Simulation summary

PBE run on (010)-oriented monoclinic LiYO₂ surface, 12.2 Å film finished: EA = 1.51 eV
PBE run on (112̄0)-oriented HfMoC surface (space group P3m1), 4.7 Å film finished: electron work function = 3.41 eV
PW91 run on zinc oxide (ZnO) (space group P4₂/mnm) finished: volume = 12.9 Å3/atom; vs experiment: ZnO (P63mc): volume = 11.90 Å³/atom (293 K, diffraction)
PBEsol run on NbSi₂C₃ (space group P3m1) (remark: without LO-TO splitting) finished: highest Γ-point phonon frequency = 780 1/cm
PET-OMAD-S (machine-learned potential) run on Hf₂P₃I₃ (space group Pm) (remark: doubtful: it includes the strain energy of another functional's geometry) finished: formation energy = -0.48 eV per atom
MACE-MPA-0 (machine-learned potential) run on potassium metaantimonate (KSbO₃) (space group R3̄), (112̄0) slab, 8.2 Å film finished: surface energy per unit area = 0.59 J/m2
PBE run on GaIn3O6 (space group Pm) (remark: doubtful: it includes the strain energy of another functional's geometry) finished: formation energy = -1.54 eV per atom
HSE06@PBE run on M'-type yttrium tantalate finished: calculated energy gap = 5.93 eV; vs experiment: optical gap = 5.1 eV (at an unstated temperature, from absorption and luminescence, on a powder)
PET-OMat-S (machine-learned potential) run on (010)-oriented AuCu₃Sn₄ surface (space group C2/m), 4.2 Å film finished: surface energy per unit area = 0.70 J/m2
PBE+D3(BJ) run on tin monoxide (SnO) (space group Pmn2₁), two-dimensional crystal, 1 layer finished: cleavage energy = 0.39 J/m2
PBEsol run on Cd₂Hg₅Te₇ (space group R3m), In replacing Hg (In_{Hg}) (site 3 of 5), 6.67% In (remark: doubtful) finished: c = 78.79 Å
AM05 run on B20 NiSi (space group P213) (remark: doubtful: it includes the strain energy of another functional's geometry) finished: formation energy = -0.55 eV per atom; vs experiment: NiSi (Pnma): formation enthalpy = -20.6 kcal/mol (298 K)
PBE run on lithium bromide (LiBr) (space group I4/mmm), S replacing Br (S_{Br}), under +2% of biaxial strain in the (001) plane, 1 in 16 finished: total spin moment m_s of the cell = 1 Bohr magnetons, maximum local spin moment = 0.385 Bohr magnetons
LDA run on GeBi2Te4 (space group R3m), sheet, 1 layer finished: cleavage energy = 0.35 J/m2
Stillinger-Weber (force field) run on Cd5S4Se (space group Imm2), (100) surface, 8.3 Å film finished: surface energy per unit area = 0.89 J/m2
PBE run on (110)-oriented tetragonal silver indium selenide surface, 6.4 Å film finished: calculated smallest direct gap = 1.450 eV; vs experiment: bulk AgInSe2 (chalcopyrite, I-42d): band gap = 1.22 eV (13 K, optical absorption)